First-principles data

HSE06@PBE predicts that t-HfO2 has a theoretical minimum vertical band gap of 6.548 eV. In the lab, HfO2 (monoclinic, P21/c) shows a smallest direct gap of 5.61 eV (powder, 300 K, diffuse reflectance). DFT-PBE gives NiZn (P4/mmm) (on the lattice of PdZn) a density of electronic states g(E) within roughly 0.2 eV on either side of the Fermi level of 0.409 states/eV per atom, a mean carrier speed at the Fermi energy of 5.899 10⁵ m/s and a largest on-site spin moment of 0.000 μ_B. hybrid DFT (HSE06) predicts that Nb4CrN5 (C2/m) has a largest on-site spin moment of 2.412 μ_B. PET-OMAD-S (machine-learned potential) predicts that In3Al (P4/mmm) has a ΔEf of 0.09 eV atom⁻¹. rev-vdW-DF2 predicts that MnSnCl6 (R3) (+2% biaxial strain in the (0001) plane) has a strain along the (0001) plane normal of -0.827 %. MACE-MPA-0 (machine-learned potential) predicts that WC (P6_3mc) (+2.4% biaxial strain in the (0001) plane) has a strain energy per atom of 23.04 meV/atom and an average in-plane stress (tensile positive) of 12.04 GPa. BLYP gives Fe3NiN (Pm-3m) (-1.5% uniaxial strain along [110]) a net spin moment of 1.54 Bohr magnetons per atom. As measured, unstrained Fe3NiN (Pm-3m) has a saturation moment per atom of 1.43 μB (powder). PET-MAD-S 1.6 (machine-learned potential) gives InGaN2 (R-3m) a volume per atom of 11.0 Å^3/atom. DFT-PBEsol predicts that WS3 (P4/ncc) has a theoretical minimum vertical band gap of 0.950 eV. DFT (LDA) predicts that BiP6 (C2/m) has a density of electronic states g(E) within roughly 0.2 eV on either side of the Fermi level of 0.404 states/eV per atom. GW (G0W0 from PBE) gives 2H-SiC (P6_3mc) (+2% biaxial strain in the (11-20) plane, other dimensions held) a theoretical band gap of 2.96 eV. In the lab, unstrained SiC (2H, P63mc) shows a band gap of 3.3 eV. HSE06@PBE predicts that InBAl2P4 (Pmm2) has a theoretical band gap of 1.28 eV.